Formula, Symmetry, System, measured, Functional, Remark, Result
PtS2Cl2, C2/m, +0.8% uniaxial strain along [010], -, vdW-DF3-opt2, without LO-TO splitting, highest Γ-point phonon frequency 429 cm^-1
LaSc2NS2, P-3m1, -, -, r2SCAN, -, electronic density of states near the Fermi level (within about 0.2 eV) 0.340 states/eV per atom
triclinic ordered AuIn0.5Al0.5SSe, P1, -, -, LDA, -, computed minimum vertical band gap 1.648 eV
cubic tribarium silicate (Ba3SiO5), P-43m, -, -, AM05, -, electron effective mass 0.41 m0
Sc4InSnC2, P-6m2, -, -, PBEsol, -, bulk elastic modulus 95 GPa
orthorhombic Au5Ag, Cmmm, uniaxial strain ∥ [010]: -1%, -, HSE06, -, computed bandgap energy 0.00 eV
monoclinic ordered ZrGe0.5Si0.5O4, C2/m, -, -, B3PW91, -, computed minimum vertical band gap 3.263 eV
trigonal Au2AgSn2, P-3m1, -, -, HSE06, -, heat of formation -0.07 eV atom⁻¹
cubic SrAg5, F-43m, -, SrAg5 (P6/mmm): volume = 21.47 Å³/atom (diffraction), r2SCAN+D3(BJ)+SOC, -, mean atomic volume 20.3 Å³ per atom
rhombohedral NbCr2C2, R-3m, -, -, HSE06, -, lowest ω_opt(Γ) (< 0 if imaginary) 120.7 cm^-1
Cd6Te5Se, Cm, +0.75% biaxial strain in the (010) plane, -, MACE-MPA-0 (machine-learned potential), -, energy difference ΔE with respect to the unstrained lattice 0.673 meV/atom; average in-plane stress (σ_xx + σ_yy)/2 (tensile > 0) 0.406 GPa
rhombohedral LiYSeTe, R3m, -, -, SevenNet-0 (machine-learned potential), -, mean atomic volume 25.9 Å³ per atom
tetragonal W4Rh, I4/m, -, -, optB88-vdW, -, electronic density of states near the Fermi level (within about 0.2 eV) 1.070 states/eV per atom
tetragonal Ca2Li2SeTeF2, P4mm, -, -, r2SCAN, -, heat of formation -2.57 eV atom⁻¹
orthorhombic Ti3Pt2PdGa2Al, Amm2, -, -, SevenNet-l3i5 (machine-learned potential), -, lowest ω_opt(Γ) (< 0 if imaginary) 63.96 cm^-1
cubic ZrCu3S4, P-43m, constrained to the TiCu3S4 lattice, -, LDA, -, computed bandgap energy 0.00 eV